DFT results

PBEsol gives L12 TiZn₃ [Pm-3m] a mean atomic volume of 14.3 Å³ per atom. As measured, TiZn3 (Pm-3m) has a volume of 15.20 Å³/atom (diffraction).
MACE-MPA-0 (machine-learned potential) gives cubic cesium cadmium tribromide a mean atomic volume of 36.0 Å³ per atom. Measurements on it find a volume of 30.28 Å³/atom (diffraction).